Computed values

PBEsol run on InSb3Se4Te2, 2D slab, lattice parameters set to BiSb3Se4Te2 values finished: average nearest-neighbour interatomic distance = 2.827 angstrom, separation of the outermost nuclei along the surface normal = 6.976 angstrom, ⟨d_NN⟩ (In site, 6-fold coordination) = 2.909 angstrom
HSE06@PBE run on hexagonal La2O2S (P-3m1) finished: computed min. direct gap = 4.844 eV
PBE run on BaK3 (Fm-3m, No. 225) finished: density of electronic states g(E) within roughly 0.2 eV on either side of the Fermi level = 1.191 states/eV per atom
PBE run on Cu2MoSe6Sn (R3, No. 146) finished: density of electronic states g(E) within roughly 0.2 eV on either side of the Fermi level = 0.445 states/eV per atom
PET-OMat-S (machine-learned potential) run on Cd2SSe (I212121), +2% biaxial strain in the (001) plane finished: strain-induced change in total energy = 2.982 meV per atom, mean biaxial stress (tension positive) = 0.862 GPa
PBE run on CrNbO4 (chromium niobate) (Cmmm, No. 65) finished: net magnetization = 0.50 Bohr magnetons per atom
PBE0@PBE run on HfS5SeSn2, 2D slab finished: VBM depth below vacuum = 7.02 eV
SevenNet-l3i5 (machine-learned potential) run on Ba2ClP (R-3m, No. 166), under biaxial strain of +3% in the (10-10) plane finished: V/N = 37.2 Å^3/atom; vs expt.: unstrained Ba2ClP (R-3m): volume 35.15 Å³/atom (diffraction)
PBEsol run on BaFe2HfO6 (R32, No. 155) finished: ΔE_f = -2.13 eV/atom
PBE run on B2FeMn (Amm2, No. 38) finished: net magnetization = 0.80 Bohr magnetons per atom; vs expt.: B2FeMn (alloy, Pnma): saturation moment per atom 0.6816 μB (magnetometry)
PBEsol run on In5AgTe3 (P-62m), on the lattice of Na5AgTe3 finished: density of electronic states g(E) within roughly 0.2 eV on either side of the Fermi level = 0.410 states/eV per atom
HSE06 run on SbSnSr (R3, No. 146) finished: computed energy band gap = 0.00 eV